{"formula": "hexagonal AlBe2B2", "sg": "P63/mmc, no. 194", "xc": "DFT-r2SCAN", "volumetric mass density [g/cm^3]": 2.45, "energy relative to the most stable decomposition products [meV/atom]": 78, "crystal binding energy relative to isolated atoms [eV per atom]": 4.69, "D(E_F) [per eV per atom]": 0.13}
{"formula": "monoclinic Co2Sr2O5", "sg": "Pm, no. 6", "xc": "r2SCAN+U", "theoretical band gap [eV]": 1.72}
{"formula": "Ca2CoH5", "sg": "I4mm", "case": "gap: HSE06, wavelength: 589, thickness: 500", "xc": "r2SCAN with independent particles and HSE06's gap, at long wavelengths", "static refractive index in the independent-particle approximation": 2.46, "Δn(ω→0) in the IPA": 0.395}
{"formula": "CaHgSb2", "sg": "P4/nmm", "xc": "DFT-r2SCAN", "formation enthalpy [eV per atom]": -0.49}
{"formula": "orthorhombic NiK2As2", "sg": "Cmcm, no. 63", "xc": "DFT-r2SCAN", "atomic volume [A^3/atom]": 27.6, "measured": "volume = 26.32 Å³/atom (diffraction)"}
{"formula": "cubic OsW3", "sg": "Pm-3n, no. 223", "xc": "DFT-r2SCAN", "atomic volume [A^3/atom]": 15.6}
{"formula": "monoclinic Hf3ScN5", "sg": "Cm, no. 8", "xc": "an optimally tuned hybrid (PBE-based)", "tuned percentage of short-range HF exchange [%]": 16.5, "second central moment of the Wannier function used in the tuning procedure [Å²]": 1.86}
{"formula": "monoclinic Fe2Rb7F11", "sg": "C2/m, no. 12", "xc": "r2SCAN+U", "volumetric mass density [g/cm^3]": 4.03, "energy relative to the most stable decomposition products [meV/atom]": 16}
{"formula": "cubic PuNaK2F6", "sg": "Fm-3m, no. 225", "xc": "DFT-HSE06", "theoretical band gap [eV]": 3.25}
{"formula": "monoclinic Sn3Sc2Cs2O10", "sg": "C2/m, no. 12", "case": "NM calculation", "xc": "DFT-r2SCAN", "bulk modulus B [GPa]": 104}
{"formula": "L21 AlVCo2", "xc": "DFT-r2SCAN", "largest atom-resolved magnetic moment [μ_B]": 1.12, "net magnetization [T]": 0.50, "absolute spin polarisation at the Fermi level [%]": 100, "energy advantage of parallel spin alignment over the best alternative arrangement [meV per magnetic atom]": 106, "measured": "ordered moment = 0.92 μB (for Co), saturation moment per atom = 0.46 μB (L2_1)"}
{"formula": "triclinic NbFeI6", "sg": "P1, no. 1", "xc": "r2SCAN+U+rVV10", "formation enthalpy [eV per atom]": -0.50}
{"formula": "tetragonal CaCsI2Cl", "sg": "P4/mmm, no. 123", "xc": "DFT-HSE06", "theoretical direct gap E_g^dir [eV]": 5.28}
{"formula": "tetragonal ZnHg2IrOs2", "sg": "P4/mmm, no. 123", "xc": "DFT-r2SCAN", "largest atom-resolved magnetic moment [μ_B]": 0.87, "net magnetization [T]": 0.26, "absolute spin polarisation at the Fermi level [%]": 12, "energy advantage of parallel spin alignment over the best alternative arrangement [meV per magnetic atom]": 5}
{"formula": "monoclinic LuPS", "sg": "P21/m, no. 11", "xc": "DFT-r2SCAN", "volumetric mass density [g/cm^3]": 7.03, "energy relative to the most stable decomposition products [meV/atom]": -7, "crystal binding energy relative to isolated atoms [eV per atom]": 5.25, "D(E_F) [per eV per atom]": 0.01}
{"formula": "triclinic VBrOF6", "sg": "P-1, no. 2", "xc": "DFT-HSE06", "theoretical band gap [eV]": 4.40}